First-principles data

| crystal | space group | functional | remark | bulk elastic modulus [GPa] | experiment |
|---|---|---|---|---|---|
| cubic B$_{4}$As$_{3}$N | No. 215 | GFN1-xTB (tight binding) | - | 184 | - |
| tetragonal Ir-Pd compound Ir$_{3}$Pd$_{2}$ | No. 139 | PET-OMat-S (machine-learned potential) | - | 256 | - |
| trigonal Eu-In-Cd compound Eu$_{2}$In$_{6}$Cd | No. 164 | r2SCAN meta-GGA | - | 46 | - |
| monoclinic lanthanum aluminate (LaAlO$_{3}$) | No. 11 | GAM | - | 107 | LaAlO3 (R-3c): bulk modulus 190 GPa |
| orthorhombic Zr$_{2}$V$_{2}$CN$_{3}$ | No. 65 | MACE-MPA-0 (machine-learned potential) | - | 255 | - |
| tetragonal Gd-Ni-In compound Gd$_{2}$Ni$_{2}$In | No. 127 | r2SCAN meta-GGA | - | 84 | - |
| tetragonal V-Al compound VAl$_{4}$ | No. 87 | PET-OMat-S (machine-learned potential) | - | 97 | - |
| NiAs-type MgSe | P63/mmc | DFT (PBEsol) | - | 65 | MgSe (Fm-3m): bulk modulus 62.8 GPa (powder, energy-dispersive X-ray diffraction under pressure) |
| rhombohedral In$_{3}$Al$_{5}$PAs$_{7}$ | No. 160 | MACE-MPA-0 (machine-learned potential) | - | 69 | - |
| tetragonal Mg$_{2}$STe | No. 122 | PET-MAD-S 1.6+D3(BJ) (machine-learned potential) | - | 47 | - |
| trigonal GaAl$_{5}$P$_{5}$N | No. 156 | PET-OMat-S (machine-learned potential) | - | 87 | - |
| MnFe2MgN | P4/mmm | r2SCAN meta-GGA | doubtful: it relaxed to a cell whose proportions differ from the given one's by over 8% | 153 | - |
| hexagonal lithium tantalum telluride (LiTaTe$_{2}$) | No. 194 | DFT (PBEsol) | - | 58 | - |
| tetragonal Sc-Zr-In compound Sc$_{2}$ZrIn | No. 123 | WC | - | 77 | - |
| BaMgAsH | P4/nmm | DFT (PBEsol) | - | 39 | - |
| Mg3BN3 | P4/mmm | DFT (PBEsol) | - | 121 | - |